DFT results

## Ba5(BO3)3F [Pnma]
r²SCANh results
computed minimum direct energy gap: 5.45 eV
experimental value: optical gap = 5.3 eV (orthorhombic, Sr5(BO3)3F type, single crystal, 300 K, optical absorption)

## delafossite copper(I) chromite
MS2 results
length of lattice vector a: 2.953 Å
c-axis lattice parameter: 17.147 Å
experimental value: a = 2.977, c = 17.111 Å (delafossite 3R, 300 K, hexagonal setting, powder XRD)